At the r²SCAN+rVV10 level, tetragonal Zn3NiLi4 (space group P4/mmm) shows a volume of 13.2 Å³ per atom. According to DFT (LDA), cubic Rh3ZrB (space group Pm-3m) has a volume of 13.5 Å³ per atom. According to DFT-PBEsol, MgScPdSn (space group F-43m) has a volume of 18.9 Å³ per atom. At the DFT-PBEsol level, AuCu (space group R-3m) shows a volume of 14.5 Å³ per atom. In the lab, AuCu (P4/mmm) shows a volume of 14.39 Å³/atom (diffraction). According to DFT-PBEsol, hexagonal VTaB4 (space group P6/mmm) (superlattice with a 1 + 1 repeat) has a volume of 8.4 Å³ per atom. According to SCAN+rVV10, trigonal HfSeTe (space group P3m1) (biaxially strained by +3% in the (0001) plane) has a volume of 29.1 Å³ per atom. At the DFT-r2SCAN level, Sn4O2F2IBr (space group Cmm2) shows a volume of 22.6 Å³ per atom. At the r²SCAN+D3(BJ) level, monoclinic PdPtSe4 (space group C2/m) (biaxially strained by -1.5% in the (100) plane) shows a volume of 20.1 Å³ per atom. At the vdW-DF3-opt2 level, tetragonal ScGeO (space group P4/nmm) shows a volume of 14.3 Å³ per atom. According to optPBE-vdW, triclinic HgAgCuGeSe3Te (space group P1) has a volume of 27.5 Å³ per atom. At the DFT-HSE06 level, trigonal ordered GaP0.5As0.25Sb0.25 (space group P3m1) shows a volume of 23.0 Å³ per atom. At the r²SCAN+D3(BJ) level, monoclinic indium tribromide (space group C2/m) shows a volume of 31.3 Å³ per atom. Experimentally, it has a volume of 30.33 Å³/atom (diffraction). At the DFT-PBEsol level, Cr5Mn (space group Cmmm) shows a volume of 11.1 Å³ per atom. According to BEEF-vdW, Nb2CN (space group P63/mmc) has a volume of 11.3 Å³ per atom. At the r²SCAN+rVV10 level, tetragonal Zn2MnBa2As2O2 (space group I4/mmm) (biaxially strained by +1% in the (001) plane) shows a volume of 19.2 Å³ per atom. At the DFT-PBEsol level, Ni8Sn (space group I4/mmm) (-3% biaxial strain in the (001) plane) shows a volume of 11.0 Å³ per atom. According to DFT-HSE06, orthorhombic ZnHg2SeTe2 (space group Imm2) (uniaxial strain ∥ [100]: -2.4%) has a volume of 30.7 Å³ per atom. At the r²SCAN+D3(BJ) level, tetragonal PtTa (space group P4/nmm) (biaxially strained by -3% in the (100) plane) shows a volume of 16.2 Å³ per atom. According to WC, Ruddlesden-Popper Ba2ZrO4 (space group I4/mmm) has a volume of 16.7 Å³ per atom. When Ba2ZrO4 (I4/mmm) is measured, the volume is 17.16 Å³/atom (diffraction). According to DFT (LDA), orthorhombic Tl3H2Br (space group Immm) (pressurized to 1.5 GPa) has a volume of 20.4 Å³ per atom. At the DFT-HSE06 level, TlCoCl3 (space group P63/mmc) shows a volume of 25.8 Å³ per atom. At the MS-PBEl level, NbWSi2C4 (space group P3m1) shows a volume of 11.9 Å³ per atom. At the PET-OMAD-S+D3(BJ) (machine-learned potential) level, stishovite (silicon(IV) oxide) (space group P42/mnm) (uniaxial strain ∥ [100]: -2%) shows a volume of 7.7 Å³ per atom. Experiment gives unstrained SiO2 (P42/mnm) a volume of 7.79 Å³/atom (diffraction). At the PET-OMat-S (machine-learned potential) level, orthorhombic Al2AgCuCo4 (space group Cmmm) shows a volume of 12.4 Å³ per atom.